{"compound": "cubic HfFe₄Ni", "space_group": "F4̄3m, No. 216", "method": "HSE06", "formation energy [eV per atom]": 0.01}
{"compound": "RhPt2Cu2Ni3", "space_group": "C2/m", "method": "HSE06", "remark": "doubtful: it includes the strain energy of another functional's geometry", "formation energy [eV per atom]": 0.01}
{"compound": "monoclinic Sc₆Zn₆Sn₂Si", "space_group": "C2/m, No. 12", "method": "vdW-DF2", "remark": "doubtful: it includes the strain energy of another functional's geometry", "formation energy [eV per atom]": -0.30}
{"compound": "triclinic Sn₄RuP₄", "space_group": "P1, No. 1", "method": "MS-PBEl", "remark": "doubtful: it includes the strain energy of another functional's geometry", "formation energy [eV per atom]": -0.12}
{"compound": "MgRuO4", "space_group": "I41/a", "method": "r2SCAN", "formation energy [eV per atom]": -1.53}
{"compound": "KScRu2O6", "space_group": "Imm2", "method": "HSE06", "remark": "doubtful: it includes the strain energy of another functional's geometry", "formation energy [eV per atom]": -1.63}
{"compound": "NiCuSn6", "space_group": "R-3", "method": "SevenNet-0 (machine-learned potential)", "formation energy [eV per atom]": -0.06}
{"compound": "monoclinic AsP₅", "space_group": "Cm, No. 8", "system": "2D sheet, 1L nanosheet", "method": "r2SCAN+D3(BJ)", "formation energy [eV per atom]": 0.14}
{"compound": "orthorhombic AgAl₃AsPTe₂", "space_group": "I2₁2₁2₁, No. 24", "method": "PBEsol", "formation energy [eV per atom]": -0.36}
{"compound": "tetragonal Ir₅Co₄", "space_group": "I4/mmm, No. 139", "method": "PET-OMat-S (machine-learned potential)", "remark": "not the ground state", "formation energy [eV per atom]": 0.06}
{"compound": "tetragonal ZrPd₃", "space_group": "I4/mmm, No. 139", "expt.": "ZrPd3 (P63/mmc): formation enthalpy = -338 kJ/mol, or -0.875 eV per atom", "method": "HSE06", "remark": "doubtful: it includes the strain energy of another functional's geometry", "formation energy [eV per atom]": -0.95}
{"compound": "ZrSnSe4", "space_group": "Imm2", "system": "sheet, 1 layer", "method": "LDA", "formation energy [eV per atom]": -0.78}
{"compound": "Ba4MgZn3Ge4", "space_group": "Imm2", "method": "HSE06", "remark": "doubtful: it includes the strain energy of another functional's geometry", "formation energy [eV per atom]": -0.53}
{"compound": "tetragonal Sr₄CdInAg₈Ga₆", "space_group": "I4̄2m, No. 121", "method": "PBEsol", "formation energy [eV per atom]": -0.30}
{"compound": "cubic ordered ZnTe₀.₇₅S₀.₂₅", "space_group": "P4̄3m, No. 215", "method": "r2SCAN+rVV10", "formation energy [eV per atom]": -0.61}
{"compound": "tetragonal La₂Cu₂Ga", "space_group": "P4/mbm, No. 127", "method": "optB86b-vdW", "remark": "doubtful: it includes the strain energy of another functional's geometry", "formation energy [eV per atom]": -0.33}
{"compound": "monoclinic Cs₃BP₂", "space_group": "C2/c, No. 15", "method": "r2SCAN", "formation energy [eV per atom]": -0.58}
{"compound": "monoclinic HgTl₂PbBr₄", "space_group": "C2/m, No. 12", "method": "r2SCAN", "formation energy [eV per atom]": -0.97}
{"compound": "HfMo2N3", "space_group": "P6322", "method": "rMS-RPBEl", "remark": "doubtful: it includes the strain energy of another functional's geometry", "formation energy [eV per atom]": -0.61}
{"compound": "cubic Hf₄Ni₇PdSn₄", "space_group": "P4̄3m, No. 215", "method": "HSE06", "formation energy [eV per atom]": -0.60}
{"compound": "monoclinic Sc₂BiSbTe₆", "space_group": "Cm, No. 8", "method": "PET-OMAD-S+D3(BJ) (machine-learned potential)", "formation energy [eV per atom]": -0.66}
{"compound": "orthorhombic Hf₃Rh₂PdGaAl₂", "space_group": "Amm2, No. 38", "method": "HSE06", "remark": "doubtful: it includes the strain energy of another functional's geometry", "formation energy [eV per atom]": -0.99}
{"compound": "orthorhombic Ag₉Cu", "space_group": "Pmmm, No. 47", "method": "PET-OMat-S (machine-learned potential)", "formation energy [eV per atom]": 0.03}
{"compound": "trigonal YZr₂N₃", "space_group": "P3̄m1, No. 164", "method": "BEEF-vdW", "remark": "doubtful: it includes the strain energy of another functional's geometry", "formation energy [eV per atom]": -1.71}
{"compound": "hexagonal ordered Hf₀.₅Ti₀.₅Te", "space_group": "P6̄2m, No. 189", "method": "rev-vdW-DF2", "remark": "doubtful: it includes the strain energy of another functional's geometry", "formation energy [eV per atom]": -0.61}
{"compound": "tetragonal BeCdGe₂As₄", "space_group": "I4̄, No. 82", "method": "PBEsol", "formation energy [eV per atom]": -0.08}
{"compound": "monoclinic ordered Zr₀.₅Ti₀.₅SeS", "space_group": "P2/m, No. 10", "method": "LDA", "remark": "doubtful: it includes the strain energy of another functional's geometry", "formation energy [eV per atom]": -1.38}
{"compound": "tetragonal Cs₂AuH₅", "space_group": "I4mm, No. 107", "method": "PBEsol", "formation energy [eV per atom]": -0.21}
{"compound": "Y3ScAl2N6", "space_group": "C2/m", "method": "LDA", "remark": "doubtful: it includes the strain energy of another functional's geometry", "formation energy [eV per atom]": -1.96}
{"compound": "tetragonal Pt₁₂Co₂Ni", "space_group": "I4/m, No. 87", "method": "SevenNet-l3i5 (machine-learned potential)", "formation energy [eV per atom]": -0.07}
{"compound": "orthorhombic Sc₄N₂Te₃", "space_group": "Pnma, No. 62", "method": "r2SCAN", "formation energy [eV per atom]": -1.67}
{"compound": "rhombohedral Ta₇Rh₆", "space_group": "R3̄m, No. 166", "method": "PBEsol", "formation energy [eV per atom]": -0.43}